Computed values

vdW-DF2 gives monoclinic Pb7O4(BO3)Br3 (C2/c) a formation energy from the elements of -1.53 eV atom⁻¹.
r2SCAN+D3 predicts that YAG (Y3Al5O12) (Ia-3d) has a formation energy from the elements of -3.62 eV atom⁻¹. As measured, it has a formation enthalpy of -7177 kJ/mol (298 K, calorimetry).
RPBE predicts that FeV2O4 (Fd-3m) has a formation energy from the elements of -1.79 eV atom⁻¹.
DFT (PBEsol) predicts that hexagonal La3CuGeSe7 (P6_3) has a formation energy from the elements of -1.42 eV atom⁻¹.
vdW-DF3-opt2 predicts that B2 ScPt (Pm-3m) has a formation energy from the elements of -1.26 eV atom⁻¹. Experimentally, it has a formation enthalpy of -209.6 kJ/mol.
r2SCAN meta-GGA predicts that D023 zirconium trialuminide has a formation energy from the elements of -0.53 eV atom⁻¹. Measurements on it find a formation enthalpy of -206.4 kJ/mol (D023 tetragonal (tI16), 298 K, solution calorimetry in liquid Al).
HSEsol predicts that B20 chromium monosilicide has a formation energy from the elements of -0.08 eV atom⁻¹. Experimentally, it has a formation enthalpy of -53.3 kJ/mol (298 K, Knudsen effusion mass spectrometry).
rVV10 predicts that hexagonal BaV6O11 (P6_3/mmc) has a formation energy from the elements of -2.64 eV atom⁻¹.
revPBE+D3 predicts that NaLuS2 (R-3m) has a formation energy from the elements of -1.96 eV atom⁻¹.
revTPSS gives zinc-blende CdS (F-43m) a formation energy from the elements of -0.58 eV atom⁻¹. Measurements on CdS (F-43m) find a formation enthalpy of -147.6 kJ/mol, or -0.7651 eV/atom (powder, 298 K, oxide melt drop solution calorimetry).
HSE06 hybrid DFT gives monoclinic Pr2Te4O11 (C2/c) a formation energy from the elements of -1.81 eV atom⁻¹.
PBE+D3 gives orthorhombic chromium(III) oxychloride (Pmmn) a formation energy from the elements of -1.62 eV atom⁻¹. Experimentally, it has a formation enthalpy of -566.47 kJ/mol (298 K).
LAK predicts that spinel mercury indium sulfide has a formation energy from the elements of -0.65 eV atom⁻¹.
MS2 predicts that orthorhombic Na2ZnSn2S6 (Fdd2) has a formation energy from the elements of -0.77 eV atom⁻¹.
vdW-DF3-opt2 gives Rh2VSn (I4/mmm) a formation energy from the elements of -0.40 eV atom⁻¹.
r2SCAN+rVV10 predicts that YGa (Cmcm) has a formation energy from the elements of -0.77 eV atom⁻¹. Experiment gives YGa (Cmcm) a formation enthalpy of -140 kJ/mol (powder, high-temperature direct synthesis calorimetry).
PET-OMATPES (a learned potential that was trained on r2SCAN), at its own relaxed structure and not DFT's predicts that CaC2-type barium acetylide has a formation energy from the elements of -0.14 eV atom⁻¹. Experiment gives it a formation enthalpy of -74.9 kJ/mol (298.15 K).
HSE06, corrected for spin-orbit coupling gives rhombohedral silver orthoperiodate (R-3c) a formation energy from the elements of -0.13 eV atom⁻¹.
vdW-DF2 predicts that Na2Ga2GeS6 (Fdd2) has a formation energy from the elements of -0.89 eV atom⁻¹.
BLYP gives orthorhombic HfAu3 (Pmmn) a formation energy from the elements of -0.47 eV atom⁻¹.
DFT-LDA gives bertrandite Be4Si2O7(OH)2 a formation energy from the elements of -2.79 eV atom⁻¹.
PET-MAD (a learned potential that was trained on r2SCAN), at its own relaxed structure and not DFT's predicts that cerussite (lead carbonate) (Pnma) has a formation energy from the elements of -1.50 eV atom⁻¹. Measurements on it find a formation enthalpy of -699.1 kJ/mol (orthorhombic, 298 K).
DFT (PBEsol) gives tetragonal thallium gallium telluride (I4/mcm) a formation energy from the elements of -0.33 eV atom⁻¹.
BEEF-vdW, with its ensemble's spread predicts that orpiment (arsenic(III) sulfide) has a formation energy from the elements of -0.15 eV atom⁻¹. In the lab, it shows a formation enthalpy of -0.178 eV/atom (α, orpiment, 298.15 K).